We ran LDA on SnWSe4 [P-6m2, No. 187] (remark: without LO-TO splitting) and found that its highest zone-center phonon frequency is 280 cm⁻¹.
We ran GGA-PBE on AuPtCs2F6 [Fm-3m, No. 225] and found that its volume is 19.6 Å³ per atom.
We ran GGA-PBEsol on InScO3 [R3c, No. 161] (+1.5% biaxial strain in (10-10), no Poisson relaxation) and found that its hole mass (harmonic mean over directions) is 1.745 m_e, its energy relative to the unstrained cell is 5.780 meV/atom and its mean in-plane stress, positive in tension is 5.364 GPa.
When dolomite MgCaC2O6 [R-3, No. 148] is calculated with GGA-PBEsol, the computed smallest direct gap is 5.433 eV.
We ran GFN1-xTB (tight binding) on Ge3Si [R3m] (+2.4% shear strain between [0001] and [11-20]) (remark: without LO-TO splitting) and found that its highest zone-center phonon frequency is 325 cm⁻¹.
We ran MACE-MPA-0 (machine-learned potential) on Ga4AsSb3 [Fmm2, No. 42] (Amm2 ordering, 50% unlike pairs) and found that its formation energy is -0.19 eV per atom.
When wurtzite MgTe [P63mc] (+4.5% biaxial strain in the (10-10) plane) is calculated with GGA-PBEsol, the lattice constant c is 7.747 Å, the density is 3.625 g/cm³, the mean distance to the nearest neighbour is 2.802 Å, the shortest distance from Te to its first shell of neighbours is 2.802 Å, the longest distance from Te to its first shell of neighbours is 2.860 Å and the strain normal to the (10-10) plane is -4.626 %. Measurements on unstrained MgTe (P63mc) find a = 4.54, c = 7.395 Å. Measurements on unstrained MgTe (wurtzite, P63mc) find a density of 3.86 g/cm³ (calculated (X-ray) density).
We ran SCAN on AgCl [Fm-3m] (on the lattice of AgBr) and found that its computed band gap is 1.36 eV. As measured, unstrained AgCl (Fm-3m) has a band gap of 3.25 eV.
When TaIr2NiSi4 [Pm] is calculated with r²SCAN, the density of states within about 0.2 eV of the Fermi level is 0.389 states/eV per atom.
We ran GGA-PBE on CdAg6Li [P4/mmm, No. 123] and found that its density of states within about 0.2 eV of the Fermi level is 0.289 states/eV per atom.
When beta-SrSi2 (uniaxially strained by +1.2% along [001]) is calculated with r²SCAN, the lattice constant a is 4.434 Å, the lattice constant c is 13.98 Å, the density is 3.474 g/cm³, the mean distance to the nearest neighbour is 2.625 Å, the shortest distance from Si to its first shell of neighbours is 2.329 Å and the longest distance from Si to its first shell of neighbours is 2.506 Å. Experiment gives SrSi2 (α-ThSi2 type, I41/amd) a density of 3.51 g/cm³ (high-pressure high-temperature synthesised form, X-ray diffraction). Experiment gives unstrained SrSi2 (α-ThSi2 type, I41/amd) a = 4.438, c = 13.83 Å.
When SnGeSe2 [R-3m] (+2.4% uniaxial strain along [11-20]) is calculated with PET-OMat-S (machine-learned potential) (remark: without LO-TO splitting), the highest zone-center phonon frequency is 147 cm⁻¹.